TASK predicts that demicheleite-(Br) (BiSBr) (lattice parameters and atomic positions from r2SCAN+rVV10) has a calculated least direct gap of 3.02 eV. In experiments on BiSBr (Pnma), the smallest direct gap is 2.25 eV (nanostructure, optical absorption).

HSEsol gives kyawthuite (BiSbO₄) a calculated least direct gap of 4.64 eV.

B3LYP predicts that Cs₂Ag₂TiS₄ (P4₂/mcm, No. 132) (lattice parameters and atomic positions from r2SCAN+rVV10) has a calculated least direct gap of 3.23 eV.

revPBE gives stephanite (Ag₅SbS₄) (remark: it relaxed far from the starting structure) a calculated least direct gap of 0.82 eV. Experimentally, it has a band gap of 1.62 eV (stephanite, powder, diffuse reflectance spectroscopy).

r²SCAN0 predicts that SnNb₂O₆ (C2/c, No. 15) (single point on the r2SCAN geometry) has a calculated least direct gap of 3.51 eV.

HSE06 predicts that Ag₂MoI₄O₁₄ (C2/c, No. 15) has a calculated least direct gap of 3.71 eV.

revPBE+D3 predicts that ZrCl₄ (P2/c, No. 13) has a calculated least direct gap of 3.59 eV.

revTPSS gives phenacite (Be₂SiO₄) a calculated least direct gap of 6.06 eV. As measured, Be2SiO4 (R-3) has a band gap of 8.5 eV (single crystal, 300 K, estimate from VUV reflection and luminescence excitation spectra).